DFT results

Calculations on the (101) face of MgAl2Te4 (space group I-4, no. 82) with r²SCAN+rVV10 (remark: may be polar) yield an E_surf of 0.52 J m-2. With r2SCAN, we obtain for cristobalite-type BAsO4 (space group I-4, no. 82) a largest eigenvalue of κ_lat (r2SCAN, phonon BTE, T = 300 K) of 42.59 W/mK. With AMSET without the carriers' screening of phonons (r²SCAN's bands fitted to HSE06's, with spin-orbit coupling), we obtain for Y4In4O11 (space group P1, no. 1) an AMSET electron drift mobility at T = 900 K of 2 cm²/Vs, a (S²σ)_max (n-type, T = 900 K, AMSET) of 2.8 μW/(cm K²), an n-type Seebeck coefficient S (10¹⁹ cm⁻³, 900 K, AMSET) of -457 uV/K, a maximum figure of merit zT under electron doping at 900 K using an assumed lattice thermal conductivity of 0.23, an electron mobility μe at 900 K along the second-highest-mobility axis (AMSET) of 1 cm²/Vs and an inverse electron lifetime due to polar phonons in the impurity-free crystal at 900 K of 834.1 per ps. Calculations on CaSc2O4 (space group Cmcm, no. 63) with r2SCAN yield a shear modulus of 90 GPa and an E-modulus of 228 GPa. With r²SCAN+rVV10, we obtain for NaBa2O (space group Cmme, no. 67) a transparency bandwidth above the lowest plasmon energy of 0.76 eV, a photon-energy span of the hyperbolic band of 0.00 eV, a chroma √(a*² + b*²) of 19, a perceptual lightness L* of 73.8, a red–green coordinate a* of 6 and a CIELAB b* of 18. With r²SCAN+rVV10, we obtain for the (123) face of La3Mg7In4 (space group Immm, no. 71) an E_surf of 1.00 J m-2. With HSE06, on the structure from r²SCAN+U, of the electrons alone, at long wavelengths, we obtain for double perovskite Sr2NiMoO6 (space group I4/m, no. 87) a birefringence of 0.003 and an index of refraction (n) of 2.174. Calculations on the (110) face of Nb4Fe4Si7 (space group I4/mmm, no. 139) with r2SCAN yield an E_surf of 2.29 J m-2. With r²SCAN+rVV10, we obtain for the (310) face of Y5Bi4Te (space group I4/m, no. 87) a WF of 3.56 eV. With r2SCAN, we obtain for ScMoO4 (space group P-1, no. 2) a D_calc of 4.95 g/cm³ and a cohesive energy of 6.30 eV/atom. Calculations on SrMnAsF (space group P4/nmm, no. 129) with r2SCAN yield a volume per atom of 19.4 Å³ per atom. With PBEsol with the coupling to phonons, we obtain for ZrGe2 (space group Cmcm, no. 63) an electronic specific heat coefficient γ of 2.64 mJ/(mol K²). With DD-RSH-CAM, we obtain for Ca3Ti2O7 (space group I4/mmm, no. 139) a calculated DD-RSH-CAM Eg(min. direct) − Eg(fundamental) of 0.51 eV. Calculations on face-centered cubic Pt with r2SCAN yield a bulk elastic modulus of 272 GPa. When Pt (Fm-3m) is measured, the bulk modulus is 288.4 GPa (extrapolated to 0 K). With r2SCAN, we obtain for Ag2HgSiS4 (space group Pmn21, no. 31) a λ (r2SCAN, 0.1 holes/atom) of 0.61, a r2SCAN logarithmically averaged phonon energy ħω_log at a doping of 0.1 holes per atom of 5.9 meV, a r2SCAN-based critical temperature for superconductivity in anisotropic theory under p-type doping of 0.1 holes per atom of 1.4 K and a superconducting Tc at 0.1 holes/atom (r2SCAN) of 1.3 K. With r2SCAN, we obtain for the (21-30) face of hcp V (space group P63/mmc, no. 194) (remark: perhaps lowered by a distortion) an E_surf of 1.89 J m-2. Measurements on V (bcc, Im-3m) find a mean surface energy of 2.5 J/m².